{"formula": "SnH4", "sg": "C2/c", "xc": "HSE06 with spin-orbit coupling", "valence-band-edge valley splitting calculated with HSE06 [meV]": 0.000, "HSE06 Rashba fraction of the CBM spin texture [%]": 0.00, "proportion of Rashba-type spin texture at the VB edge calculated with HSE06 [%]": 0.00}
{"formula": "Sr2Ni5Zn5", "sg": "Pmmm, No. 47", "xc": "r²SCAN", "phonon-limited resistivity at room temperature along the most conductive direction (r2SCAN, with any spin-orbit correction) [μΩ cm]": 8.20}
{"formula": "BeZnPb2As4", "sg": "I-4, No. 82", "xc": "r²SCAN", "ρ [g/cm^3]": 6.56, "formation energy ΔE_cp relative to the most competing phases [meV atom⁻¹]": 77, "cohesive energy per atom [eV per atom]": 2.91}
{"formula": "Ba2Zn3In5", "sg": "Ibam, No. 72", "case": "(021)-oriented surface", "xc": "r²SCAN", "surface formation energy [J m-2]": 0.7}
{"formula": "CuGa5Te8", "sg": "P-42m, No. 111", "xc": "r²SCAN", "κ_L along a at room temperature (BTE, r2SCAN) [W m-1 K-1]": 5.05, "κ_L along b at room temperature (r2SCAN, phonon BTE) [W m-1 K-1]": 5.05, "r2SCAN BTE lattice thermal conductivity along c at room temperature [W m-1 K-1]": 4.03, "thermal-conductivity-weighted median phonon mean free path at room temperature from r2SCAN BTE calculations [nm]": 85.3, "Tr(κ_L)/3 of the isotopically pure material at room temperature (BTE, r2SCAN functional) [W m-1 K-1]": 4.80, "four-phonon scattering fraction for heat-carrying modes at room temperature from the Boltzmann transport equation with r2SCAN [%]": 8.3}
{"formula": "CaGdHg2", "sg": "Fm-3m, No. 225", "case": "(110)-oriented surface", "xc": "r²SCAN", "vacuum work function [eV]": 3.4}
{"formula": "Cu3GaS4", "sg": "I-42m, No. 121", "xc": "Boltzmann equation in r2SCAN", "fractional contribution of intermode tunnelling to κ_ph at room temperature from the phonon Boltzmann equation in r2SCAN [%]": 0.84, "average frequency-normalised phonon linewidth at room temperature (Boltzmann transport, r2SCAN) [%]": 1.97}
{"formula": "ZnSb4O9", "sg": "P2/c", "xc": "r²SCAN", "ρ [g/cm^3]": 6.24, "formation energy ΔE_cp relative to the most competing phases [meV atom⁻¹]": 97, "cohesive energy per atom [eV per atom]": 4.09}
{"formula": "Mg2Al2Se4S", "sg": "P3m1, No. 156", "xc": "an optimally tuned hybrid with spin-orbit coupling", "calculated band-gap energy [eV]": 2.8}
{"formula": "rocksalt holmium monoselenide", "xc": "PBEsol", "phonon contribution to the resistivity at room temperature along the best-conducting axis [μΩ cm]": 26.85, "ρ_max/ρ_min over crystal directions": 1.00, "electron-phonon resistivity at 77 K in the Ziman approximation [μΩ cm]": 5.87, "phonon-limited (1/ρ)(dρ/dT) at room temperature [% per K]": 0.342, "electron momentum relaxation time at room temperature (Drude model) [fs]": 4.0, "Drude plasma frequency ω_p from PBEsol [eV]": 6.77}
{"formula": "CsZnScTe3", "sg": "Cmcm", "xc": "r2SCAN+rVV10", "cell volume per atom [Å³/atom]": 33}
{"formula": "AgZnGaS3", "sg": "Cm", "case": "pair: Ag Zn", "xc": "a learned potential, in random cells that it relaxed and DFT didn't", "ordering energy ΔE_ord from a machine-learned interatomic potential, in cells optimised with that potential and not with DFT [meV atom⁻¹]": 29}
{"formula": "La5InTe4", "sg": "I4/m, No. 87", "case": "spin-orbit: if heavy", "xc": "derived from Eliashberg theory (on r2SCAN's linear response, with PBEsol's spin-orbit correction)", "B_c(0 K) [mT]": 0}
{"formula": "ordered AgInTe0.5S1.5", "sg": "C2, No. 5", "xc": "r²SCAN", "κ_L along a at room temperature (BTE, r2SCAN) [W m-1 K-1]": 0.91, "κ_L along b at room temperature (r2SCAN, phonon BTE) [W m-1 K-1]": 0.67, "r2SCAN BTE lattice thermal conductivity along c at room temperature [W m-1 K-1]": 0.88, "thermal-conductivity-weighted median phonon mean free path at room temperature from r2SCAN BTE calculations [nm]": 26.4, "Tr(κ_L)/3 of the isotopically pure material at room temperature (BTE, r2SCAN functional) [W m-1 K-1]": 0.79, "four-phonon scattering fraction for heat-carrying modes at room temperature from the Boltzmann transport equation with r2SCAN [%]": 28.8}
{"formula": "orthorhombic ScRuSi", "xc": "r²SCAN", "electrical resistivity of a square nanowire 8 nm wide at room temperature (r2SCAN) [μΩ cm]": 52.2}
{"formula": "AlB2-type TaB2", "sg": "P6/mmm", "xc": "r²SCAN", "B_0 [GPa]": 317, "lab value": "bulk modulus = 336.3 GPa (AlB2-type hexagonal, powder, equation of state from high-pressure X-ray diffraction)"}